First-principles data

tetragonal ordered Mg0.5Cd0.5Se in P-4m2, on the lattice of MgCdS2 | MS0 | harmonic average of the effective mass of holes over crystal directions 0.455 m_e
tetragonal Sn2ZrFe2 in I4/mmm | AM05 (remark: doubtful: it includes the strain energy of another functional's geometry) | ΔHf 0.03 eV per atom
trigonal Sn3TiS2Se4Te2 in P3m1 | r2SCAN+D3(BJ) | crystal density 5.791 g/cm³ | mean nearest-neighbour distance 2.737 Å | cell parameter a 3.728 Å | c 24.76 Å | average Sn-site bond length (6 nearest neighbors) 2.728 Å
A15 AlNb3 in Pm-3n, at 1.5 GPa | DFT-r2SCAN | density of states N(E) averaged over approximately EF ± 0.2 eV 1.479 states/eV per atom
tetragonal PbSrSe2 in P4/mmm | PET-OMat-S (machine-learned potential) | elastic-constant Debye temperature TD 213.7 K
monoclinic HfAg3F7 in Cm | DD-r2SCANH | computed lowest direct bandgap 5.093 eV
tetragonal Ni2Pt5 in I4/mmm, +1.5% uniaxial strain along [110] | MEAM (force field) | total energy per atom referenced to zero strain 1.605 meV/atom | σ_uniaxial (tensile > 0) 2.507 GPa
vacancy-ordered double perovskite Cs2TeBr6, -0.75% uniaxial strain along [001] | DFT-r2SCAN | computed energy gap 2.23 eV; vs measured: unstrained Cs2TeBr6 (Fm-3m): optical gap = 2.2 eV (optical)
monoclinic Ti3ZrSi3Ge in Pm, +3.6% shear strain between [100] and [010] | HSEsol | computed energy gap 0.00 eV
cubic TaZrK2O6 in Fm-3m, +0.75% biaxial strain in the (001) plane | DFT-r2SCAN | crystal density 5.364 g/cm³ | mean nearest-neighbour distance 2.184 Å | shortest O–X distance (X in the first shell) 1.984 Å | maximum first-shell O–neighbour separation r_max 2.118 Å | out-of-plane strain normal to (001) -0.280 %
triclinic Ga2Zn3CdAg2S8 in P1, at 8 GPa | DFT-PBEsol | volume per atom 18.9 Å3/atom
cubic SnTi3 in Pm-3m | rev-vdW-DF2 | computed energy gap 0.00 eV
Ta2Cr3C2N3 in P3m1, -0.75% biaxial strain in the (0001) plane | DFT-r2SCAN | volume per atom 9.3 Å3/atom
orthorhombic MgAsP in Pna2_1 | GLLB-SC | computed energy gap 2.30 eV
tetragonal MoTi3C4 in I4/mmm | DFT-PBEsol | volume per atom 9.9 Å3/atom
VCo3 in I4/mmm, on the lattice of VPd3 | PBEsol+DMFT | highest long-lived on-site d-electron moment in the paramagnetic (PM) phase 1.235 μ_B | max. d-shell μ_inst 2.220 μ_B | ratio of the quasiparticle effective mass to the band mass 3.692
orthorhombic In4Te3 in Pnnm, -3% biaxial strain in the (100) plane | DFT-HSE06 | computed lowest direct bandgap 0.324 eV; vs measured: unstrained In4Te3 (Pnnm): band gap = 0.48 eV
TiW2O8 in P-3m1, on the lattice of ZrW2O8 | N12 | harmonic average of the effective mass of holes over crystal directions 4.439 m_e
Mg2Zn5S5Se2 in R3m | SG4 (remark: doubtful: it includes the strain energy of another functional's geometry) | ΔHf -0.85 eV per atom
orthorhombic ordered Mo0.75W0.25S2 in Imm2 | HSE06+D3(BJ) (remark: doubtful: it includes the strain energy of another functional's geometry) | ΔHf -1.05 eV per atom
CuInSe2 in C2/m | DFT-PBEsol | B0 70 GPa; vs measured: CuInSe2 (chalcopyrite, I-42d): bulk modulus = 62 GPa
Hf5Fe in C2/m | DFT-PBEsol | ΔHf -0.06 eV per atom
triclinic IBr3 in P-1 | r2SCAN+D3(BJ) (remark: doubtful) | electron band mass 0.39 m_e
trigonal TiSnS3Te in P3m1 | DFT (LDA) | density of states N(E) averaged over approximately EF ± 0.2 eV 0.595 states/eV per atom